Simulation summary

Q: What does r2SCAN give for PdCuGa5 (space group C2/c)?
A: The volume is 16.5 Å³ per atom.

Q: What does r2SCAN+rVV10 give for C6H7O2P (space group Pna21)?
A: The volume is 9.5 Å³ per atom.

Task: estimate the r2SCAN+U result for BeMnPaO5 (space group C2/c).
Answer: volume 11.0 Å³ per atom

Task: estimate the r2SCAN result for NaNpTiO6 (space group P-31c).
Answer: volume 13.6 Å³ per atom

Q: What does r2SCAN give for Na2Sb4O7 (space group C2/c)?
A: The volume is 18.3 Å³ per atom.
Experiment gives it a volume of 17.61 Å³/atom (diffraction).

Task: estimate the r2SCAN result for ScCd3 (space group P63/mmc).
Answer: volume 21.1 Å³ per atom
Measurements on it find a volume of 21.05 Å³/atom (diffraction).

Q: What does r2SCAN give for Y4Ir7Sn6 (space group Im-3m)?
A: The volume is 19.6 Å³ per atom.

Q: What does r2SCAN give for Fe2NiPt3 (space group P4/mmm)?
A: The volume is 13.7 Å³ per atom.

Q: What does r2SCAN give for Rb3LiPtO4 (space group C2/c)?
A: The volume is 18.0 Å³ per atom.

Q: What does r2SCAN give for CuAuAl2 (space group Pmm2)?
A: The volume is 14.9 Å³ per atom.

Q: What does r2SCAN+rVV10 give for Mn2TaSe6 (space group C2/m)?
A: The volume is 21.9 Å³ per atom.

Task: estimate the r2SCAN result for Ti5WC5 (space group C2/m).
Answer: volume 11.0 Å³ per atom

Task: estimate the r2SCAN result for Y2RhPd (space group P4/mmm).
Answer: volume 20.6 Å³ per atom

Task: estimate the r2SCAN+rVV10 result for NH4OsCl6 (space group P-1).
Answer: volume 16.9 Å³ per atom

Q: What does r2SCAN+U give for RbCdVF6 (space group Imma)?
A: The volume is 15.5 Å³ per atom.

Q: What does r2SCAN give for HfTa4Ir5 (space group P4/mmm)?
A: The volume is 16.1 Å³ per atom.